Simulation summary

compound, symmetry, system, functional, volume [Å³ per atom], lab value
orthorhombic gallium aluminum nitride (Ga2AlN3), Imm2, -, r2SCAN+rVV10+SOC, 11.0, -
tetragonal silver zinc tin sulfide (Ag2ZnSnS4), I-42m, -, DFT (LDA), 21.6, -
tetragonal chromium rhenium oxide (CrReO6), P4/mmm, at 2.5 GPa, DFT-r2SCAN, 12.3, -
monoclinic tungsten nickel ruthenium silicide (WNi2RuSi4), Pm, at 6 GPa, DFT-PBEsol, 12.7, -
tetragonal strontium zinc tin oxide (Sr2ZnSn3O9), P4/mmm, at 4.5 GPa, DFT-r2SCAN, 12.8, -
cubic perovskite yttrium orthoaluminate, -, at 10 GPa, DFT (LDA), 9.3, YAlO3 (P63/mmc) at ambient pressure: volume = 12.34 Å³/atom (diffraction)
rhombohedral MgCdGe2O6, R3, -, SevenNet-l3i5+D3(BJ) (machine-learned potential), 10.7, -
HfNb3O8, Pmmm, -0.8% biaxial strain in the (001) plane, DFT-PBE, 12.1, -